Computed values

Formula, Space group, System, Theory, Remark, Highest phonon wavenumber at q = 0 (without LO–TO splitting) [cm-1], expt.
BiSbSe4, Cmcm, -, PET-OMat-S (machine-learned potential), without LO-TO splitting, 251, -
GeCo, Pm-3m, -, DFT-PBE, without LO-TO splitting, 167, -
InB3P2Sb2, R3m, -, SevenNet-0 (machine-learned potential), without LO-TO splitting, 691, -
B2 TiRu, Pm-3m, -, DFT-PBEsol, without LO-TO splitting, 231, -
ordered Cd0.5Zn0.5Te, P-4m2, "+2.4% (110) biaxial strain, out-of-plane dimension fixed", DFT-PBEsol, without LO-TO splitting, 161, -
sodium hydride (NaH), Fm-3m, -, DFT-PBEsol, without LO-TO splitting, 522, "highest zone-centre phonon 500.3 cm⁻¹ (powder, zone-centre TO phonon)"
ReO3-type WO3, -, "+1% (001) biaxial strain, out-of-plane dimension fixed", DFT-PBEsol, without LO-TO splitting, 556, -
YSc2Al3N6, C2, -, PET-OMat-S (machine-learned potential), without LO-TO splitting, 687, -
Pd3Li intermetallic, Pm-3m, cell parameters taken from Pd3Sn, revPBE, without LO-TO splitting, 244, -
manganese bromide (MnBr2), -, "2D slab, cell parameters taken from MnCl2", PBEsol+U, without LO-TO splitting, 264, -
CsCl-type CoHf, -, -, MACE-MPA-0 (machine-learned potential), not the ground state; without LO-TO splitting, 132, -
Cd6S4SeTe, P3m1, -, PET-MAD-S 1.6 (machine-learned potential), without LO-TO splitting, 292, -
Pb3SSe2, P-3m1, -, DFT-PBEsol, without LO-TO splitting, 125, -
PdNiGeSi, Pm, -, SevenNet-0 (machine-learned potential), without LO-TO splitting, 341, -
ordered ZnSe0.5Te0.5, P-4m2, [110] axis strained uniaxially by +1%, PET-MAD-S 1.6+D3(BJ) (machine-learned potential), without LO-TO splitting, 202, -
strontium lead fluoride (SrPbF4), R-3m, -, SevenNet-l3i5 (machine-learned potential), without LO-TO splitting, 303, -
ordered Zr0.5Ti0.5O2, P2/c, -, rigid-ion Morse (force field), without LO-TO splitting, 919, "Zr0.5Ti0.5O2 (alloy, Pbcn): highest zone-centre phonon 799 cm⁻¹ (Raman spectroscopy)"
NbNiAl2 intermetallic, Fm-3m, -, DFT (r2SCAN), without LO-TO splitting, 329, -
Li2PbMgP2O8, P-3, -, SevenNet-0 (machine-learned potential), without LO-TO splitting, 1019, -
RbN2, I4/mmm, "+1.5% biaxial strain in the (100) plane, other dimensions held", DFT-PBEsol, without LO-TO splitting, 1956, -
BiAlPAs, P3m1, cell parameters taken from InAlPAs, DFT-PBEsol, without LO-TO splitting, 442, -
indium gallium aluminum antimonide (In2Ga2AlSb5), R3m, -0.75% (0001) biaxial strain, DFT-PBE, without LO-TO splitting, 303, -
GaAlN2, R-3m, on the lattice of ScAlN2, rev-vdW-DF2, without LO-TO splitting, 589, -
Ru4Co intermetallic, R-3m, -, PET-OMat-S (machine-learned potential), without LO-TO splitting, 232, -
InTe, Fm-3m, at 6 GPa, PET-OMat-S (machine-learned potential), without LO-TO splitting, 103, -
BiTeI, P63mc, -, PET-MAD-S 1.6+D3(BJ) (machine-learned potential), without LO-TO splitting, 157, "BiTeI (trigonal layered ambient-pressure phase, P3m1): highest zone-centre phonon 150 cm⁻¹ (single crystal, polarised Raman spectroscopy)"
CoCuSn2 intermetallic, Pnnm, -, SevenNet-0 (machine-learned potential), without LO-TO splitting, 229, -
AgAu3, Pm-3m, on the lattice of CuAu3, DFT (r2SCAN), without LO-TO splitting, 185, -
B2NP, P3m1, +2% biaxial strain in the (11-20) plane, DFT (LDA), without LO-TO splitting, 933, -
La2Ru3Fe3Si4, P2/m, -, DFT-PBEsol, without LO-TO splitting, 450, -
SrMg2N2, P-3m1, "-3.6% biaxial strain in the (0001) plane, other dimensions held", DFT-PBE, without LO-TO splitting, 506, -
Li3Pt intermetallic, Fm-3m, -, PET-MAD-S 1.6 (machine-learned potential), without LO-TO splitting, 436, -